Calculated properties

DFT-PBEsol predicts that L12-ordered PtFe$_{3}$ ((111) plane strained biaxially by +1%, remaining dimensions unchanged) has a density of electronic states g(E) within roughly 0.2 eV on either side of the Fermi level of 1.110 states/eV per atom, an avg. Fermi velocity v$_{F}$ of 3.141 10⁵ m/s, a spin polarisation of the electronic states near the Fermi level of -54.11 %, a largest single-site spin moment (m$_{max}$) of 2.733 μB, a strain-induced change in total energy of 2.723 meV atom⁻¹ and an average in-plane stress (tensile positive) of 4.265 GPa. As measured, unstrained PtFe3 (Pm-3m) has an ordered moment of 2.7 μB (for Fe).